First-principles data

crystal	space group	system	method	remark	highest optical phonon frequency at Γ [1/cm]	observed
L12 Au3Ni	Pm-3m	at 8 GPa	DFT (PBEsol)	without LO-TO splitting	197	-
HfTaSe₄	-	freestanding sheet, under an in-plane biaxial strain of -1.5%	DFT (PBE)	without LO-TO splitting	246	-
Mg₃SSeTe	P3m1	-	SevenNet-0 (machine-learned potential)	without LO-TO splitting	326	-
Ti₂TaMoCo₈	P3m1	-	EAM (force field)	without LO-TO splitting	403	-
MgZnSeTe	Pmm2	-	WC	without LO-TO splitting	281	-
Rb2ClBr	P4/mmm	+3% biaxial strain in the (001) plane	DFT (PBE)	without LO-TO splitting	114	-
Hf2WSiO8	I-4m2	-	MACE-MPA-0 (machine-learned potential)	without LO-TO splitting	900	-
HfZr₂TiSe₈	P4̄2m	-	DFT (PBE)	without LO-TO splitting	249	-
C	-	sheet	DFT (PBEsol)	without LO-TO splitting	1581	-
Hf2ZrS2Se4	-	sheet	DFT (r2SCAN)	without LO-TO splitting	304	-
rock-salt SrSe	Fm-3m	-2.4% uniaxial strain along [001]	DFT (PBEsol)	without LO-TO splitting	164	unstrained SrSe (Fm-3m): zone-centre TO phonon = 141 cm⁻¹
wurtzite magnesium telluride	-	+2.4% uniaxial strain parallel to [0001]	DFT (PBE)	without LO-TO splitting	251	-
InAlN₂	R3̄m	-	DFT (PBE)	without LO-TO splitting	590	-
CsCl-type CoFe	-	at p = 3 GPa	MACE-MPA-0 (machine-learned potential)	without LO-TO splitting	227	-
NaCl-type tin monophosphide	-	-3% uniaxial strain parallel to [001]	DFT (PBEsol)	without LO-TO splitting	218	-
SiCO₄	P2	+3% isotropic strain within the (001) plane	DFT (PBEsol)	without LO-TO splitting	1246	-
fluorite-type cobalt disilicide	Fm3̄m	(001) plane strained biaxially by +2%, remaining dimensions unchanged	GFN1-xTB (tight binding)	without LO-TO splitting	304	-
ZnGeN₂ (zinc germanium nitride)	R3m	-	PET-OMat-S (machine-learned potential)	without LO-TO splitting	734	ZnGeN2 (Pna21): highest zone-centre phonon = 785.9 cm⁻¹ (single crystal, polarized micro-Raman)
In2GaAlO6	R3	-	DFT (PBEsol)	without LO-TO splitting	645	-
cubic perovskite potassium niobium oxide	-	-	revPBE	without LO-TO splitting	454	highest zone-centre phonon = 826 cm⁻¹ (cubic, 710 K, LO3 mode, IR reflectance)
SrPbTiSnO₆	Pmmm	-	MACE-MPA-0 (machine-learned potential)	without LO-TO splitting	737	-
Cs₂TlBiF₆	Fm3̄m	-	PET-OMAD-S (machine-learned potential)	without LO-TO splitting	455	-
In₃GaP₄	P4̄3m	-3.6% uniaxial strain parallel to [110]	PET-OMat-S (machine-learned potential)	without LO-TO splitting	329	-
PbTiO3	Pm-3m	at 8 GPa	DFT (r2SCAN)	without LO-TO splitting	538	PbTiO3 (tetragonal, P4mm) at ambient pressure: highest zone-centre phonon = 794 cm⁻¹ (single crystal, A1(LO3) mode, Raman)